Crystal	Space group	measured	Functional	Calculated VBM–CBM gap [eV]
LaFe2Al2B	P4/mmm, tetragonal	-	DFT-r2SCAN	0.00
Ce2Cu2Hg	Cmmm, orthorhombic	-	DFT-r2SCAN	0.00
SiAsS	Pnna, orthorhombic	-	G0W0 with spin-orbit coupling	3.34
chalcopyrite magnesium silicon nitride	-	MgSiN2 (wurtzite-type superstructure, orthorhombic, Pna21): band gap = 5.6 eV (powder, X-ray absorption and emission spectroscopy)	DFT-HSE06	4.74
GdY3V4O16	C222	-	DFT-r2SCAN	3.33
Cd2Ge2As3P	C2	-	GW (G0W0 from r²SCAN)	0.67
phenacite (beryllium silicate)	-	band gap = 8.5 eV (single crystal, 300 K, estimate from VUV reflection and luminescence excitation spectra)	DFT-HSE06	7.92
AgCdInPo3	Cm	-	DFT-HSE06	0.00